Simulation summary

Zr4RuPd [P4/mmm]; HSE06 (remark: doubtful: it includes the strain energy of another functional's geometry); formation energy: -0.54 eV/atom
TiRhCuSi$_{2}$ [I-4m2], on the lattice of ZrRhCuSi2; LDA; density of states within about 0.2 eV of the Fermi level: 0.606 states/eV per atom
CdNi$_{2}$Si$_{2}$ [I4/mmm]; r2SCAN; density: 6.608 g/cm³; mean distance to the nearest neighbour: 2.430 Å; lattice constant a: 3.937 Å; lattice constant c: 9.274 Å; mean distance from the Cd site to its 16 nearest neighbours: 3.029 Å
In$_{4}$Te$_{3}$ [R-3m]; PBEsol; lowest optical phonon at the zone centre (negative if imaginary): 47.44 cm⁻¹
Cd$_{4}$SrO$_{5}$ [I4/m]; WC; elastic Debye temperature: 388.9 K
SrRhSb [P6$_{3}$/mmc]; HSE06; density of states within about 0.2 eV of the Fermi level: 0.827 states/eV per atom
ordered Mg$_{0.6}$Zn$_{0.4}$Te [I-4m2]; PBEsol (remark: without LO-TO splitting); highest zone-center phonon: 295 cm-1
alpha-PbO2-type GeO$_{2}$ [Pbcn], -0.75% biaxial strain in the (001) plane; r2SCAN; longest distance from O to its first shell of neighbours: 1.923 Å; strain normal to the (001) plane: 0.524 %
RbTlCuAuI$_{4}$ [C2]; HSE06; volume: 42.7 Å³/atom
TaCu$_{2}$ [P6/mmm]; PBEsol; resistivity times mean free path, ρλ (mean over directions): 14.42 10⁻¹⁶ Ω m²; resistivity times mean free path, ρλ (in the basal plane): 28.46 10⁻¹⁶ Ω m²; resistivity times mean free path, ρλ (along c): 7.256 10⁻¹⁶ Ω m²; Poisson's ratio (Hill average): 0.301; longitudinal speed of sound in a polycrystal: 4.959 km/s; transverse speed of sound in a polycrystal: 2.646 km/s
MoPt$_{4}$ [I4/m], +1% biaxial strain in the (001) plane, other dimensions held; PBEsol; lowest optical phonon at the zone centre (negative if imaginary): 112.1 cm⁻¹
HfCo$_{4}$Pt [F-43m]; r2SCAN; lowest optical phonon at the zone centre (negative if imaginary): -59.05 cm⁻¹
LaScIn$_{2}$O$_{6}$ [R-3]; r2SCAN; electron effective mass: 0.42 m_e
Hf$_{2}$SnSe$_{4}$Te$_{2}$ [P3m1]; rVV10; elastic constant C33: 38.32 GPa; elastic constant C44: 6.35 GPa; Poisson's ratio (Hill average): 0.297
CrC [Fm-3m], +1.6% biaxial strain in the (110) plane, other dimensions held; revTPSS; magnetic moment: 0.87 μB/atom
scheelite-type YVO$_{4}$, -1% uniaxial strain along [001]; r2SCAN; volume: 11.7 Å³/atom [experiment: unstrained YVO4 (I41/amd): volume 13.28 Å³/atom (diffraction)]